Computed values

With DFT-PBEsol, we obtain for CsFeF<sub>4</sub> in Pbcm, orthorhombic (remark: not the ground state) a formation energy of -2.41 eV per atom. Calculations on ErAu<sub>4</sub>(110) in I4/m, tetragonal (9.4 Å slab) with DFT-r2SCAN yield a magnetization M of 0.57 μ_B/atom. With PET-OMat-S (machine-learned potential), we obtain for a neutral missing yttrium atom (v<sub>Y</sub>) in YHfPt<sub>6</sub> in P4/mmm, tetragonal (32-site supercell, all Δμ = 0 relative to the elemental phases) a formation energy E<sub>f</sub> of 5.03 eV. With DFT-PBEsol, we obtain for Zn4In4Ga3Ge in P1 a formation energy of 0.05 eV per atom. With DFT-HSE06, we obtain for LaS<sub>2</sub> in Pnma, orthorhombic a V/N of 23.1 Å³ per atom. In the lab, it shows a volume of 22.93 Å³/atom (diffraction). With DFT-PBEsol, we obtain for YAu<sub>6</sub>Al(010) in C2/m, monoclinic (10.8 Å slab) a computed E<sub>g</sub> of 0.00 eV. With r²SCAN+SOC, we obtain for AgAuSn(110) in F-43m, cubic (11.3 Å slab) an E<sub>vac</sub> − E<sub>F</sub> of 4.49 eV. Calculations on bismuth on the magnesium site (Bi<sub>Mg</sub>) (4-fold site) in RbMg<sub>4</sub>Sb<sub>3</sub> in R-3m, rhombohedral (on 1 of 16 sublattice sites) with DFT-HSE06 yield a substitutional energy of 2.27 eV.